Simulation summary

| Formula | Space group | Case | Method | Result | lab value |
|---|---|---|---|---|---|
| Cs₂CrF₅ | P4/mmm | - | PET-OMat-S (machine-learned potential) | V/N 22.8 Å^3/atom | - |
| LaCuO3 | R-3c | -3% uniaxial strain along [0001] | r2SCAN | V/N 11.4 Å^3/atom | unstrained LaCuO3 (R-3c): volume = 11.54 Å³/atom (diffraction) |
| HfZrAg | I4mm | - | PET-MAD-S 1.6 (machine-learned potential) | θ_D^el 260.5 K | - |
| NaScAg₂Cl₆ | R3 | - | r2SCAN | computed VBM–CBM gap 3.08 eV | - |
| Ga₂PtNiN | P4/mmm | under 10 GPa | HSE06 | electronic DOS in a window of about ±0.2 eV centered on the Fermi energy 0.300 states/eV per atom; shear modulus (VRH average) 33.05 GPa; Young's modulus (Voigt–Reuss–Hill average) 94.40 GPa; second-order elastic constant C11 244.4 GPa; second-order elastic constant C12 223.2 GPa; second-order elastic constant C13 149.9 GPa | - |
| Sc₄BiSe₃ | Pmmm | - | HSE06 | formation energy -1.48 eV/atom | - |
| LaGa₂Si₂ | P3̄m1 | - | MS2 | formation energy -0.31 eV/atom | - |
| Co5Pt6 | Immm | - | r2SCAN | V/N 14.1 Å^3/atom | - |
| Ba₂IrRhSb₂F₂ | P4̄m2 | - | PBEsol | computed VBM–CBM gap 0.00 eV | - |
| In2Se | C2/m | - | PBEsol | electronic DOS in a window of about ±0.2 eV centered on the Fermi energy 0.179 states/eV per atom | - |
| MgHf2Ni4Al | P-31m | - | PET-OMat-S (machine-learned potential) | bulk modulus K 137 GPa | - |
| C₁₁H₁₇NO₃ | P1 | - | rVV10 | distance from O to its farthest first-shell neighbor 1.452 Å | - |